Within PBE, RhCoNi$_{3}$ intermetallic [Imm2] is found to have a magnetic moment per atom of 0.93 Bohr magnetons per atom.

The point defect As_Te (next to 2 Be and 2 Hg) in Zn2HgBeTe4 [Pmm2] (1 in 16) was studied in PET-OMat-S (machine-learned potential), where its substitutional energy equals 0.61 eV.

Within PBE, Ge2Sn [P-3m1] is found to have a lattice constant a of 4.266 angstrom and a lattice parameter c of 10.68 angstrom.

Within LDA, the (100) face of molybdenum diphosphide (MoP$_{2}$) [C2/m] (thickness t = 3.7 Å) is found to have a DOS within ~0.2 eV of E$_{F}$ of 0.647 states/eV per atom.

A freestanding sheet of bismuth sulfide (Bi$_{2}$S$_{3}$) [R$\bar{3}$m] (1L) was studied in LDA (VWN), where its calculated energy band gap equals 0.99 eV. In experiments on bulk Bi2S3 (Pnma), the band gap is 1.3 eV (direct).

Within PET-MAD-S 1.6 (machine-learned potential), potassium trisulfide (K$_{2}$S$_{3}$) [Cmc2$_{1}$] is found to have a mean atomic volume of 27.2 A^3/atom. In experiments on it, the volume is 27.08 Å³/atom (diffraction).

Within PBE, α-lead fluoride (001) [Pnma] (thickness t = 15.7 Å) is found to have a valence band maximum below the vacuum level of 6.48 eV.

Within SCAN, La$_{2}$ScS$_{3}$ (lanthanum scandium sulfide) [Immm] (remark: doubtful: it includes the strain energy of another functional's geometry) is found to have a ΔE$_{mix}$ vs. Fm$\bar{3}$m LaS and Fm$\bar{3}$m ScS of 77.22 meV per atom.